First-principles data

In the lab, Ru2MnGe (Fm-3m) shows a = 5.985 Å (L21, 298 K).
Q: What does HSE06+D3 give for Ru2MnGe [Fm-3m, No. 225]?
A: The a-axis lattice constant is 5.908 Å.

Q: What does PBE+D3 give for hcp scandium [P63/mmc, No. 194]?
A: The magnetization M is 0.00 Bohr magnetons per atom.

Measurements on Mg2SiO4 (Pnma) find a band gap of 8.7 eV (forsterite, 300 K, normal-incidence specular reflectance).
Q: What does HISS give for forsterite (magnesium orthosilicate) (on the r2SCAN structure)?
A: The calculated E_gap is 7.83 eV.

Q: What does QSGW give for calcite-type gallium borate (on the r2SCAN structure)?
A: The calculated smallest direct gap is 8.68 eV.

Experimentally, BaO (Fm-3m) has a formation enthalpy of -558.2 kJ/mol (298 K).
Task: estimate the MACE-MPA-0 (a learned potential that was trained on PBE), at its own relaxed structure and not DFT's result for rock-salt barium oxide.
Answer: ΔHf -2.42 eV/atom

In experiments on EuTe (Fm-3m), the Debye temperature is 134 K (NaCl type, diffraction, from X-ray Debye-Waller factors).
Q: What does revPBE give for rock-salt europium telluride [Fm-3m, No. 225]?
A: The longitudinal sound velocity is 3.02 km/s, the transverse sound velocity is 1.84 km/s and the Debye temperature is 179 K.

Measurements on BeAl2O4 (Pnma) find a formation enthalpy of -2301 kJ/mol (298 K).
Task: estimate the r²SCAN+D4 result for beryllium aluminate [Pnma, No. 62].
Answer: ΔHf -3.28 eV/atom

In the lab, AlAs (F-43m) shows a refractive index of 2.95 (at 850 nm).
Task: estimate the r²SCAN+D3 result for zinc-blende AlAs [F-43m] (remark: of the electrons alone, at long wavelengths).
Answer: refraction index 2.86 and n_max − n_min 0.000

Measurements on KEuGeS4 (P21) find a band gap of 1.71 eV.
Task: estimate the HISS result for KEuGeS4 [P21, No. 4] (on the r2SCAN+rVV10 structure).
Answer: calculated E_gap 1.64 eV

Experimentally, Be (P63/mmc) has a = 2.286, c = 3.584 Å (hex).
Q: What does r²SCANh give for Be [P63/mmc]?
A: The a-axis lattice constant is 2.265 Å and the c is 3.557 Å.

Task: estimate the BLYP result for CsCl-type YIr.
Answer: μ_spin(Ir) 0.00 Bohr magnetons

Q: What does r²SCAN+rVV10 give for β-germanium nitride [P63/m, No. 176]?
A: The cell volume per atom is 12.3 Å³ per atom.

As measured, V (Im-3m) has a shear modulus of 48.1 GPa (bcc, polycrystal), a Young's modulus of 130 GPa (293 K), a Poisson's ratio of 0.36 (commercial-purity metal), a C11 of 230 GPa (bcc, single crystal) and a C12 of 119 GPa (single crystal, 300 K).
Q: What does LDA give for body-centered cubic vanadium?
A: The isotropic modulus of rigidity is 27.7 GPa, the isotropic modulus of elasticity E is 79.6 GPa, the polycrystalline Poisson's ratio ν is 0.437, the c11 is 315 GPa, the c12 is 158 GPa and the c13 is 158 GPa.

Task: estimate the MS2 result for AlVTe2O8 [P21/c].
Answer: ΔHf -1.90 eV/atom

As measured, PdPb2 (I4/mcm) has a volume of 22.95 Å³/atom (diffraction).
Q: What does B3LYP give for PdPb2 [I4/mcm, No. 140]?
A: The cell volume per atom is 25.3 Å³ per atom.

Measurements on TiAg (P4/nmm) find a = 2.903 Å.
Q: What does r²SCAN+rVV10 give for B11 TiAg?
A: The a-axis lattice constant is 2.886 Å and the c is 8.111 Å.

Measurements on CuGeO3 (Pmma) find a volume of 11.95 Å³/atom (diffraction).
Task: estimate the revPBE+D3 result for orthorhombic copper germanate [Pmma, No. 51].
Answer: cell volume per atom 12.1 Å³ per atom

When Lu (P63/mmc) is measured, the bulk modulus is 47.6 GPa (CRC handbook value).
Task: estimate the MS2 result for lutetium [P63/mmc, No. 194].
Answer: B0 52 GPa

Experiment gives Pd2Ga (Pnma) a = 5.483, b = 4.056, c = 7.786 Å (295 K, diffraction, on the paper's own axes).
Task: estimate the LAK result for Pd2Ga [Pnma, No. 62].
Answer: a-axis lattice constant 5.736 Å, lattice parameter b 4.134 Å and c 7.929 Å

Task: estimate the r2SCAN result for wurtz-stannite copper zinc silicon sulfide.
Answer: ΔHf -0.68 eV/atom

Q: What does optB88-vdW give for filled skutterudite LaFe4Sb12?
A: The cell volume per atom is 22.9 Å³ per atom.

Q: What does SCAN give for YbTe [Fm-3m]?
A: The c33 is 112 GPa, the c44 is 20.0 GPa and the c66 is 20.0 GPa.

When CdSiP2 (I-42d) is measured, a = 5.678 Å.
Task: estimate the BEEF-vdW result for cadmium silicon phosphide chalcopyrite.
Answer: a-axis lattice constant 5.756 Å and c 10.521 Å

Measurements on TbFeO3 (Pnma) find a volume of 11.39 Å³/atom (diffraction).
Task: estimate the RPBE result for terbium orthoferrite [Pnma, No. 62].
Answer: cell volume per atom 11.9 Å³ per atom

When FeOCl (Pmmn) is measured, the volume is 16.47 Å³/atom (diffraction).
Q: What does rev-vdW-DF2 give for iron oxychloride [Pmmn, No. 59]?
A: The cell volume per atom is 16.1 Å³ per atom.

When K2Mo2O7 (P-1) is measured, the volume is 15.79 Å³/atom (diffraction).
Task: estimate the PBEsol result for potassium dimolybdate [P-1, No. 2].
Answer: cell volume per atom 15.8 Å³ per atom

When ThO2 (Fm-3m) is measured, the bulk modulus is 198 GPa (high-pressure experiment).
Task: estimate the HSE06 result for cubic thorium dioxide.
Answer: B0 204 GPa

When Sn3N4 (Fd-3m) is measured, the bulk modulus is 149 GPa (γ, spinel, equation of state).
Task: estimate the vdW-DF-cx result for spinel tin nitride [Fd-3m, No. 227].
Answer: B0 174 GPa

When EuF3 (Pnma) is measured, the formation enthalpy is -1636 kJ/mol, or -4.238 eV/atom (298 K).
Q: What does r²SCAN+D3 give for europium(III) fluoride [Pnma, No. 62]?
A: The ΔHf is -4.03 eV/atom.

Experiment gives Ta2AlC (P63/mmc) a = 3.07, c = 13.8 Å (MAX phase).
Task: estimate the r2SCAN result for Ta2AlC MAX phase.
Answer: c 13.921 Å

Task: estimate the PBE result for europium titanate [Pm-3m, No. 221].
Answer: ΔHf -3.14 eV/atom

In the lab, Ag8SiS6 (Pna21) shows a volume of 19.59 Å³/atom (diffraction).
Task: estimate the revPBE+D3 result for Ag8SiS6 [Pna21, No. 33] (remark: it relaxed far from the starting structure).
Answer: cell volume per atom 18.6 Å³ per atom